Simulation summary

1. Cu3SiTe4 [I-42m], neutral Te vacancy, 32-atom cell, from the pure elements: r²SCAN formation energy 2.36 eV
2. HfTiGe (hafnium titanium germanide) [P4/nmm], neutral Ti on the Ge site (Ti_Ge), 24-atom cell: SCAN+rVV10 density of states within about 0.4 eV of the Fermi level 0.797 states/eV per atom
3. AgCd2GaS4 (silver cadmium gallium sulfide) [Pmn21], O substitutional on S (O_S) (site 3 of 3), 1 in 16: HISS calculated widest gap near the Fermi level 2.650 eV, calculated gap between filled and empty levels 2.650 eV [expt.: undoped AgCd2GaS4 (Pmn21): band gap = 2.15 eV (300 K)]
4. Sc-Zr-Zn compound ScZr5Zn4 [P4/mmm], (110) slab, 9.2 Å film: HSE (remark: doubtful: it includes the strain energy of another functional's geometry) surface energy 1.65 J/m²
5. Cs2PaF7 (cesium protactinium fluoride) [C2/c], neutral H in an interstitial position (H_i), 40-atom cell, from the pure elements: GGA-PBEsol formation energy 2.56 eV
6. Zr2TiS6 [C2/m]: r2SCAN+D3(BJ) volume 21.6 Å³ per atom
7. ordered Sc0.375Ga0.125Al0.5N [Cm], neutral Cu in an interstitial position (Cu_i), 32-atom cell, from the pure elements: MACE-MPA-0+D3(BJ) (machine-learned potential) formation energy 3.52 eV
8. YHBrI [P-3m1], sheet, 3 layers: MS0 (remark: doubtful) ionization potential 6.30 eV
9. ordered Ba0.2Ca0.8Te0.4Se0.6 [Cm]: PET-OMAD-S (machine-learned potential) formation energy -1.85 eV per atom
10. Hf3TiSe6Te2 [P2/m], neutral Ti-on-Te antisite, 24-atom cell: MS1 density of states within about 0.4 eV of the Fermi level 0.467 states/eV per atom
11. GaAl4Sb5 [I-4], neutral Sb vacancy (next to 3 Al and 1 Ga), 30-atom cell, from the pure elements: HSE (remark: doubtful: it includes the strain energy of another functional's geometry) formation energy 4.02 eV
12. InBN2 [I-42d], C substituting for N, 1 in 16: HSE calculated widest gap near the Fermi level 1.361 eV, calculated gap between filled and empty levels 1.321 eV, net spin moment of the cell 1 μB, largest spin moment on one atom 0.308 μB
13. AgGaOS [P21/c], (001) surface, 14.6 Å film: r²SCAN electron affinity 4.53 eV
14. rhombohedral GaF3(10-10) surface, 7.2 Å film: GGA-PBEsol electron affinity 5.52 eV
15. MnCu4S5 [I-4], (100) surface, 4.0 Å film: r²SCAN net magnetic moment 0.24 μB per atom
16. ordered YSc1.5Al0.5N3 [Pm], C substitutional on N (C_N) (site 1 of 6), 1 in 12: GGA-PBEsol calculated gap between filled and empty levels 0.000 eV